{"compound": "Sr2MnTeO6", "space_group": "#87", "method": "PBEsol", "remark": "not the ground state", "computed band gap [eV]": 0.00}
{"compound": "ordered HfSiTe0.5Se0.5", "space_group": "#99", "method": "HSE06", "computed band gap [eV]": 0.00}
{"compound": "YAlPAs", "space_group": "P3m1", "method": "HSE06", "computed band gap [eV]": 1.88}
{"compound": "Au2Bi2O2SSe", "space_group": "P4mm", "system": "on the lattice of Ag2Bi2O2SSe", "method": "BEEF-vdW", "remark": "doubtful: the gap is so narrow that the bands may be crossed or inverted", "computed band gap [eV]": 0.11}
{"compound": "BaCdSe2O6", "space_group": "#148", "method": "r2SCAN", "computed band gap [eV]": 4.46}
{"compound": "HIrS2", "space_group": "P3m1", "method": "GW (G0W0 from r2SCAN)", "computed band gap [eV]": 2.49}
{"compound": "SnCdSeTe", "space_group": "#186", "system": "on the lattice of SnZnSeTe", "method": "MS1", "computed band gap [eV]": 0.36}
{"compound": "Fr2PdH6", "space_group": "#225", "system": "at 2 GPa", "method": "RS-DDH", "computed band gap [eV]": 5.52}
{"compound": "Hf3SnO8", "space_group": "#215", "method": "DD-r2SCANH", "computed band gap [eV]": 6.47}
{"compound": "CsRbAuP", "space_group": "Ama2", "method": "PBEsol", "computed band gap [eV]": 0.87}
{"compound": "β-oxalic acid (C2H2O4)", "system": "at 3 GPa", "method": "DD-PBE0", "computed band gap [eV]": 6.99}
{"compound": "Ba4Mg2PtAuSn4", "space_group": "#44", "method": "HSE06", "computed band gap [eV]": 0.00}
{"compound": "MgBeSe2", "space_group": "Pmc21", "method": "r2SCANh", "computed band gap [eV]": 4.06}
{"compound": "Y2Se3", "space_group": "C2/m", "system": "-1.5% biaxial strain in the (001) plane", "method": "SCAN0", "computed band gap [eV]": 2.96}
{"compound": "CrSe2", "space_group": "R-3m", "method": "HSE06", "computed band gap [eV]": 0.00, "experiment": "CrSe2 (1H (trigonal prismatic) monolayer, P63/mmc): band gap = 0.75 eV (monolayer, film, nanostructure, scanning tunneling spectroscopy)"}
{"compound": "ordered Mg0.2Cd0.8Te", "space_group": "#119", "system": "-2% biaxial strain in the (001) plane", "method": "r2SCANh", "computed band gap [eV]": 1.96}